DFT results

ordered Mg0.5Zn0.5Se (#160), ε_biax = -3% in the (0001) plane by PBEsol (remark: without LO-TO splitting) -> highest-frequency Γ mode without LO–TO splitting 310 cm^-1
AuAgCu2 intermetallic (#139) by r2SCAN+D3(BJ) -> enthalpy of formation 0.0 eV atom⁻¹
CuInGeS4 (#82), ε_biax = +2% in the (100) plane by SevenNet-l3i5 (machine-learned potential) -> total energy per atom referenced to zero strain 3.005 meV atom⁻¹, average in-plane normal stress (+ tensile, − compressive) 1.026 GPa
cesium zinc arsenide (CsZnAs) (#12), at 4 GPa by PET-MAD-S 1.6+D3(BJ) (machine-learned potential) -> mean atomic volume 28 Å3/atom
YRuGa5 (P4/mmm) by PBEsol -> enthalpy of formation -0.5 eV atom⁻¹
Pt5Al3 intermetallic (#65) by vdW-DF-cx -> calculated E_g 0.0 eV
TiTa2Ru5Al2 intermetallic (#123) by r2SCAN+SOC -> mean atomic volume 15 Å3/atom
calcium magnesium arsenide (CaMg2As2) (#164) by PBEsol (remark: without LO-TO splitting) -> highest-frequency Γ mode without LO–TO splitting 278 cm^-1
ordered Cs0.5Rb0.5LiS (#99) by r²SCAN -> enthalpy of formation -1.4 eV atom⁻¹
Ti3CoIr2Al6 (Cmmm), at 20 GPa by vdW-DF -> density of states within about 0.4 eV of the Fermi energy 0.583 states/eV per atom
ordered Cd0.5Zn0.5Se0.5Te0.5 (#160), lattice parameters set to HgZnSeTe values by r²SCAN -> calculated E_g 0.4 eV
TiRu intermetallic (#65) by SG4 -> enthalpy of formation -0.4 eV atom⁻¹; vs measured: TiRu (Pm-3m): formation enthalpy = -154 kJ/mol (calorimetry)
MgLaPd2 intermetallic (#166) by HSE06 -> calculated E_g 0.0 eV
wurtzite GaP, ε_biax = +1.5% in the (11-20) plane by PBEsol (remark: doubtful) -> mean high-frequency relative permittivity 10.57, n_∞ (orientational average) 3.251; vs measured: unstrained GaP (F-43m): electronic permittivity = 9.1 (300 K), refractive index = 3.45 (at 560 nm)
beryllium mercury zinc telluride (BeHgZnTe3) (#44) by r²SCAN -> a 4.283 Å, unit-cell parameter b 4.291 Å, lattice constant c 18.67 Å, density 6.367 g/cm3, average distance from each atom to its closest neighbor 2.599 Å
K2TeBr4I2 (#87), +3% (001) biaxial strain, out-of-plane dimension fixed by r²SCAN (remark: without LO-TO splitting) -> highest-frequency Γ mode without LO–TO splitting 173 cm^-1